We ran PBE on ZrGeO4 [P21/c] (remark: without LO-TO splitting) and found that its highest optical phonon frequency at Γ is 751 1/cm. In the lab, ZrGeO4 (I41/a) shows a highest zone-centre phonon of 802 cm⁻¹ (powder, Raman spectroscopy).